Simulation summary

With PBE+D3(BJ), we obtain for a (110)-oriented surface of CaO (8.6 Å slab) a calculated VBM–CBM gap of 2.0 eV. In the lab, bulk CaO (Fm-3m) shows a band gap of 6.9 eV (direct, from optical data).
Calculations on a (100)-oriented surface of LaGeSi in I-4m2 (6.4 Å slab) with r2SCAN (remark: doubtful: it includes the strain energy of another functional's geometry) yield a surface energy σ of 1.0 J/m^2.
With PET-MAD-S 1.6+D3(BJ) (machine-learned potential), we obtain for Sb2S2Te in C2/m a highest zone-center phonon frequency of the computed cell of 269.0 cm^-1.
Calculations on In4Se3 in Pnnm with SevenNet-0 (machine-learned potential) (remark: doubtful: it relaxed to a cell whose proportions differ from the given one's by over 8%) yield an average volume per atom of 29 Å^3/atom.
With rSCAN, we obtain for a (100)-oriented surface of D022 TaAl3 (9.7 Å slab) a work function Φ of 4.5 eV. Measurements on TaAl3 (phase not stated) find a work function of 3 eV (1500 K, approximate).
With AM05, we obtain for the Se_S defect in CoS2 in Pa-3 (12.5% Se substitution) (remark: doubtful) a net μ_spin per cell of 0.819 μ_B.
With PBEsol, we obtain for pyrite-type PdS2 a DOS within ~0.4 eV of EF of 0.568 states/eV per atom.
Calculations on the Pb_Ga defect (site 2 of 3) in Ga6AsN5 in P31m (1 in every 18 substituted) with LDA (remark: doubtful) yield a net μ_spin per cell of 0.926 μ_B.
With r2SCAN, we obtain for the (11-20) surface of YScInN3 in P3m1 (6.7 Å film) a valence band maximum below the vacuum level of 3.9 eV.
Calculations on a free-standing 2D crystal of Au2WS4 in P-42m (3-layer stack) with HSE06@PBE yield an electron affinity of 4.0 eV.
With r2SCAN, we obtain for CaPd2Si2 in I4/mmm a unit-cell parameter a of 4.195 Å and a c-axis length of 9.892 Å. In the lab, CaPd2Si2 (I4/mmm) shows a = 4.22, c = 9.77 Å.
Calculations on the Ga_Ge defect (4-fold site) in SnGe5N8 in R-3m (20% Ga substitution) with TASK yield a net μ_spin per cell of 1 μ_B and a maximum atom-resolved spin moment of 0.090 μ_B.
Calculations on InGaSb2 in P3m1 with PBE yield a unit-cell parameter a of 4.532 Å and a c-axis length of 7.483 Å.
Calculations on a (001)-oriented surface of paratellurite (TeO2) (7.4 Å slab) with HSE06@PBE yield a valence band maximum below the vacuum level of 7.0 eV.
With r2SCAN, we obtain for Au5CuSn6 in P-3m1 (remark: doubtful) a DOS within ~0.4 eV of EF of 0.308 states/eV per atom.
Calculations on a (100)-oriented surface of LaSH in P4/nmm (8.1 Å slab) with HSE06@PBE yield a valence band maximum below the vacuum level of 4.6 eV.
With HSE06@PBE, we obtain for a (111)-oriented surface of cubic Cs2SnBr6 (18.7 Å slab) an electron affinity of 4.5 eV.
Calculations on a (100)-oriented surface of LaRhGe3 in I4mm (6.6 Å slab) with r2SCAN yield a DOS within ~0.2 eV of EF of 0.335 states/eV per atom.
With PBEsol, we obtain for a (100)-oriented surface of PtNiGe in Pmmn (5.6 Å slab) a mean nearest-neighbor separation of 2.346 Å, a z_max − z_min of the slab's atomic positions of 4.381 Å and a shortest interatomic distance d_min of 2.267 Å.
Calculations on the neutral V_Ti defect in TiAgZn3P4 in P-43m (36-site supercell) with PBE yield a DOS within ~0.4 eV of EF of 0.532 states/eV per atom.
Calculations on Sc4InN5 in C2/m with revPBE yield a calculated direct band gap of 1.384 eV.
With WC, we obtain for the neutral H_i defect in Tl4CdOCl4 in I4/mmm (30-atom cell, μi = μi(pure element)) (remark: doubtful: it includes the strain energy of another functional's geometry) an E_f of 0.6 eV.
Calculations on a (100)-oriented surface of VNbO4 in Imm2 (7.9 Å slab) with r2SCAN yield a valence band maximum below the vacuum level of 4.4 eV.
With SevenNet-0 (machine-learned potential), we obtain for a (010)-oriented surface of Pb2SnS2Se in Cm (4.3 Å slab) a surface energy σ of 0.1 J/m^2.